First-principles data

- IrIn₂O₆ in Pnnm: PBEsol density of states within about 0.4 eV of the Fermi level 0.558 states/eV per atom
- WCoNi₂ in I4̄m2, neutral cobalt vacancy (V_Co), 32-atom simulation cell: PBEsol density of states within about 0.4 eV of the Fermi level 0.773 states/eV per atom
- Cr3W2 in C2/m: PBEsol formation energy 0.10 eV per atom
- clinopyroxene manganese metagermanate(001), thickness t = 7.7 Å: r2SCAN (remark: not the ground state) largest spin moment on one atom 4.379 μB
- TiTaIr₂ in P4/mmm: PET-OMat-S (machine-learned potential) lowest optical phonon at the zone centre (negative if imaginary) 79.83 cm⁻¹
- Ti3Cu2O in P4132: TM density of states within about 0.4 eV of the Fermi level 0.942 states/eV per atom
- HfTaS₂Se₂ in P3m1, tellurium-on-sulfur substitution (Te_S) (next to 3 Hf), on 1 of 8 sublattice sites: rev-vdW-DF2 density of states within about 0.4 eV of the Fermi level 0.355 states/eV per atom
- Sc₂VO₅ in I4̄, tantalum-on-vanadium substitution (Ta_V) (4-fold site), on 1 of 5 sublattice sites: HSE06 calculated gap between filled and empty levels 0.500 eV, net spin moment of the cell 5 μB, largest spin moment on one atom 1.021 μB
- Co₂FeIn in Immm: PBEsol bulk modulus 186 GPa
- Pb₄Cd₃SnSe₈ in Pm, neutral tin self-interstitial (Snᵢ), vs. pure elements, 32 atoms/cell: HSE06 (remark: doubtful: it includes the strain energy of another functional's geometry) formation energy 2.22 eV
- ZrTa₂N₄ in Cmcm, arsenic-on-nitrogen substitution (As_N) (next to 4 Ta), x_As = 4.17%: PBEsol (remark: doubtful: the cells may differ in a second way, such as a distortion that only some of them made, so their differences needn't come from the stated change) density of states within about 0.4 eV of the Fermi level 0.288 states/eV per atom
- Ru2CuAl3 in P4/nmm, (100) surface, 4.2 Å film: HSE06 density of states within about 0.2 eV of the Fermi level 0.463 states/eV per atom
- Rb₂MoWCl₁₂ in R3̄m: r2SCAN (remark: doubtful: the cells may be in different spin or electronic states, so their differences needn't come from the stated change) energy of mixing from RbWCl6 and RbMoCl6 in the R-3m structure -21.00 meV/atom
- YbMnSb2 in P4/nmm: MS1 (remark: 4f levels left out; 4f moments left out) largest spin moment on one atom 3.892 μB; vs expt.: YbMnSb2 (orthorhombic Pnma): ordered moment = 3.17 μB (single crystal, for Mn, single-crystal neutron diffraction)
- Pt₃Cu₂(0001) in R3̄m, thickness t = 10.8 Å: N12 density of states within about 0.2 eV of the Fermi level 0.760 states/eV per atom
- Fe2P2O7 in C2/m, (010) surface, 4.0 Å film: r2SCAN electron affinity 3.78 eV
- Ta₂MoMn in P4/mmm, vanadium-on-tantalum substitution, on 1 of 16 sublattice sites: HSE06 density of states within about 0.4 eV of the Fermi level 0.538 states/eV per atom
- IrAsTe in Pmn21, (100) surface, 5.9 Å film: r2SCAN work function 4.97 eV
- Pd₂AuCu₃(110) in P4/mmm, thickness t = 8.6 Å: HSE12s (remark: doubtful: it includes the strain energy of another functional's geometry) surface energy 1.20 J/m²
- NbMo5CN5 in Pm: PBEsol density of states within about 0.4 eV of the Fermi level 0.428 states/eV per atom
- enargite-type Cu₃SbS₄: r2SCAN density of states within about 0.4 eV of the Fermi level 0.206 states/eV per atom
- Ti₁₅VMo₈Co₈ in F4̄3m: LDA density of states within about 0.4 eV of the Fermi level 0.905 states/eV per atom
- MnNi₂Al₃(110) in P4/mmm, thickness t = 4.0 Å: HSE06 work function 4.67 eV
- CdI₂ (cadmium diiodide), neutral iodine vacancy (V_I) in a sheet, 36-atom simulation cell: HSE06 calculated widest gap near the Fermi level 3.306 eV, calculated gap between filled and empty levels 0.000 eV